compound & symmetry & system & functional & remark & result & measured \\
\hline
Ge2 Hf1 S8 Zr1 & Immm & - & MACE-MPA-0 (machine-learned potential) & without LO-TO splitting & highest zone-center phonon frequency 352 cm-1 & - \\
S1 Sn1 & Pnma & -1.5% (100) biaxial strain & PET-MAD-S 1.6 (machine-learned potential) & - & volume 24.8 Å³/atom & unstrained S1 Sn1 (Pnma): volume = 24.31 Å³/atom (diffraction) \\
α-LiGaO2 & R-3m & - & MACE-MPA-0 (machine-learned potential) & - & energy relative to the Pna21 structure 59.66 meV/atom & - \\
Ge1 O4 Ti1 & Cmmm & +1% (100) biaxial strain & rigid-ion Morse (force field) & - & volume 10.1 Å³/atom & - \\